With r²SCAN+rVV10, we obtain for InGa5S6 (indium gallium sulfide) [Cm] (on the lattice of InGa5Se6) a calculated E_gap of 1.22 eV.
Calculations on paraelectric hexagonal YMnO3 with rSCAN yield a calculated E_gap of 0.00 eV. Experiment gives YMnO3 (P63cm) an optical gap of 1.35 eV (powder, absorption edge).
Calculations on Pb2HfSnO6 (lead hafnium tin oxide) [P4/mmm] with HSE06@PBE yield a calculated E_gap of 3.59 eV.
With DFT-HSE06, we obtain for GdAuSn intermetallic [F-43m] (on the lattice of ScAuSn) (remark: doubtful: the gap is so narrow that the bands may be crossed or inverted) a calculated E_gap of 0.09 eV.